First-principles data

When chalcopyrite ZnSiP2 (I-42d) (uniaxial strain ε = -2% along [110]) is calculated with PET-OMat-S (machine-learned potential), the volume is 19 Å3/atom.
Measurements on TaSi2 (P6422) find a volume of 14.47 Å³/atom (diffraction). We ran DFT-HSE06 on TaSi2 (Cmcm) and found that its volume is 15 Å3/atom.
When Na3Ag3Sb2 (R-3m) (uniaxial strain ε = +1% along [0001]) is calculated with DFT (LDA), the volume is 24 Å3/atom.
Experiment gives NaBeAs (P63/mmc) a volume of 18.85 Å³/atom (diffraction). We ran MACE-MPA-0 (machine-learned potential) on NaBeAs (P-6m2) and found that its volume is 19 Å3/atom.
We ran PET-OMat-S+D3(BJ) (machine-learned potential) on CaSnSe3 (Pnma) and found that its volume is 25 Å3/atom.
We ran DFT-PBEsol on LaIn2O4I (P4/mmm) and found that its volume is 18 Å3/atom.
When NbMo5W2 (P-4m2) is calculated with DFT-HSE06, the volume is 16 Å3/atom.
We ran DFT-HSE06 on WMn2Ga (Fm-3m) and found that its volume is 15 Å3/atom.
We ran DFT-r2SCAN on Mg2Cd3S4Se (Imm2) ((001)-plane biaxial strain: -0.75%) and found that its volume is 25 Å3/atom.
When Si2CGe (Fmm2) (-2.4% uniaxial strain along [001]) is calculated with GFN1-xTB (tight binding), the volume is 18 Å3/atom.
We ran DFT-PBEsol on Pb3PtS7Te (R3m) and found that its volume is 25 Å3/atom.
We ran DFT (LDA) on Mg2GaSi (C2) and found that its volume is 19 Å3/atom.
We ran r2SCAN+SOC on Sr4Au4BiSb3 (P-43m) and found that its volume is 29 Å3/atom.
As measured, BaFeO3 (R3m) at ambient pressure has a volume of 13.08 Å³/atom (293 K, diffraction). When cubic perovskite BaFeO3 (P = 1.5 GPa) is calculated with WC, the volume is 12 Å3/atom.
When TaPtSi (Pnma) is calculated with PET-OMAD-S (machine-learned potential), the volume is 15 Å3/atom.
In the lab, PbSnO3 (Fd-3m) at ambient pressure shows a volume of 15.39 Å³/atom (diffraction). When PbSnO3 (R-3) (P = 6 GPa) is calculated with DFT-PBEsol, the volume is 15 Å3/atom.